rocksalt CsCl(001) [Fm$\bar{3}$m, No. 225], 10.3 Å film | HSE06@PBE | calculated smallest direct gap: 5.949 eV; vs experiment: bulk CsCl (Pm-3m): band gap = 8.3 eV
ordered Mg$_{0.5}$Cd$_{0.5}$I$_2$ [C2/m, No. 12], 2D sheet, 4 layers | PBE+D3(BJ) | calculated smallest direct gap: 2.486 eV